DFT results

[PBE] tetragonal Pb₅SSe₄ [I4/mmm, no. 139] (remark: without LO-TO splitting): top optical phonon = 177 cm⁻¹
[MACE-MPA-0 (machine-learned potential)] lonsdaleite (C) (remark: without LO-TO splitting): top optical phonon = 1233 cm⁻¹ [experiment: C (diamond, Fd-3m): highest zone-centre phonon 1332 cm⁻¹ (single crystal, Raman)]
[RPBE] RhCoAl2 [P4/mmm], -1.5% uniaxial strain along [100] (remark: without LO-TO splitting): top optical phonon = 380 cm⁻¹
[PBE+D3] fluorite-type Al2Cu [Fm-3m], at 10 GPa (remark: without LO-TO splitting): top optical phonon = 337 cm⁻¹
[MACE-MPA-0 (machine-learned potential)] orthorhombic TiHf₃S₈ [Pmm2, no. 25] (remark: without LO-TO splitting): top optical phonon = 364 cm⁻¹
[PBEsol] smithsonite (ZnCO₃) [R-3c, no. 167], (0001) biaxial strain, ε = +0.8% (remark: without LO-TO splitting): top optical phonon = 1394 cm⁻¹ [experiment: unstrained ZnCO3 (R-3c): highest zone-centre phonon 1408 cm⁻¹ (powder, Raman)]
[rigid-ion Morse (force field)] ZnO (remark: without LO-TO splitting): top optical phonon = 658 cm⁻¹ [experiment: highest zone-centre phonon 551.7 cm⁻¹ (single crystal, 10 K, inelastic neutron scattering)]
[PET-OMAD-S (machine-learned potential)] trigonal HgCdSSe [P3m1, no. 156], (0001) biaxial strain, ε = -2% (remark: without LO-TO splitting): top optical phonon = 263 cm⁻¹
[PET-OMAD-S (machine-learned potential)] monoclinic MgAuCa₆ [C2/m, no. 12] (remark: without LO-TO splitting): top optical phonon = 227 cm⁻¹
[PBE] TiGeO4 [Cmmm], +1% biaxial strain in the (100) plane (remark: without LO-TO splitting): top optical phonon = 753 cm⁻¹
[PBEsol] trigonal GaScYN₃ [P3m1, no. 156], (0001) biaxial strain, ε = -2.4% (remark: without LO-TO splitting): top optical phonon = 640 cm⁻¹
[PET-MAD-S 1.6 (machine-learned potential)] trigonal Hg₂SSe [P3m1, no. 156], cell parameters taken from Cd₂SSe (remark: without LO-TO splitting): top optical phonon = 274 cm⁻¹
[PBEsol] orthorhombic CdCa₃O₄ [Cmmm, no. 65], under uniaxial strain of -1% in the [100] direction (remark: without LO-TO splitting): top optical phonon = 471 cm⁻¹
[rigid-ion Morse (force field)] orthorhombic TiZrBa₂O₆ [Amm2, no. 38], (100) biaxial strain, ε = -1% (remark: doubtful; without LO-TO splitting): top optical phonon = 938 cm⁻¹
[PET-MAD-S 1.6 (machine-learned potential)] SiGe [Ama2], -0.8% uniaxial strain along [100] (remark: without LO-TO splitting): top optical phonon = 478 cm⁻¹ [experiment: Si0.5Ge0.5 (diamond-type random alloy, Fd-3m): highest zone-centre phonon 490 cm⁻¹ (film, 300 K, Raman scattering)]
[MACE-MPA-0 (machine-learned potential)] rhombohedral AlInO₃ [R3c, no. 161] (remark: without LO-TO splitting): top optical phonon = 650 cm⁻¹
[PBEsol] α-GaLiO₂ [R-3m, no. 166], uniaxial [0001] strain of -1.5%, laterally clamped (remark: without LO-TO splitting): top optical phonon = 572 cm⁻¹
[PBEsol] rock-salt SnAs (remark: without LO-TO splitting): top optical phonon = 97 cm⁻¹
[PBE+D3(BJ)] trigonal HfTe₂ [P-3m1, no. 164], under uniaxial strain of +1.2% in the [0001] direction (remark: without LO-TO splitting): top optical phonon = 184 cm⁻¹
[PBE+D2] antifluorite Li₂Se [Fm-3m, no. 225] (remark: without LO-TO splitting): top optical phonon = 371 cm⁻¹
[PET-OMat-S (machine-learned potential)] rhombohedral V₂CO [R-3m, no. 166] (remark: without LO-TO splitting): top optical phonon = 576 cm⁻¹
[PET-OMat-S (machine-learned potential)] cubic SnSi₃C₄ [P-43m, no. 215] (remark: without LO-TO splitting): top optical phonon = 785 cm⁻¹
[MACE-MPA-0 (machine-learned potential)] CoPtSi2 [P21] (remark: without LO-TO splitting): top optical phonon = 341 cm⁻¹
[GFN1-xTB (tight binding)] monoclinic SnTi₅C₆ [C2/m, no. 12] (remark: without LO-TO splitting): top optical phonon = 688 cm⁻¹
[PET-OMat-S (machine-learned potential)] orthorhombic Ag₂AuCo [Pmm2, no. 25] (remark: without LO-TO splitting): top optical phonon = 186 cm⁻¹
[PBE] alpha-MnSe [Fm-3m] (remark: not the ground state; without LO-TO splitting): top optical phonon = 156 cm⁻¹
[PBEsol] PtSi [P213] (remark: without LO-TO splitting): top optical phonon = 318 cm⁻¹
[MACE-MPA-0+D3(BJ) (machine-learned potential)] In8Te2Se5S [Pm] (remark: without LO-TO splitting): top optical phonon = 254 cm⁻¹
[PBE] rhombohedral Ga₄P₂AsSb [R3m, no. 160], cell parameters taken from In₄P₂AsSb (remark: without LO-TO splitting): top optical phonon = 260 cm⁻¹
[PBEsol] cubic Tl₃Na [Pm-3m, no. 221] (remark: without LO-TO splitting): top optical phonon = 142 cm⁻¹
[PBEsol] tetragonal AlInSb₂ [P-4m2, no. 115], under uniaxial strain of +0.8% in the [001] direction (remark: without LO-TO splitting): top optical phonon = 309 cm⁻¹
[MACE-MPA-0 (machine-learned potential)] hexagonal TiSiC₂ [P6₃mc, no. 186] (remark: without LO-TO splitting): top optical phonon = 679 cm⁻¹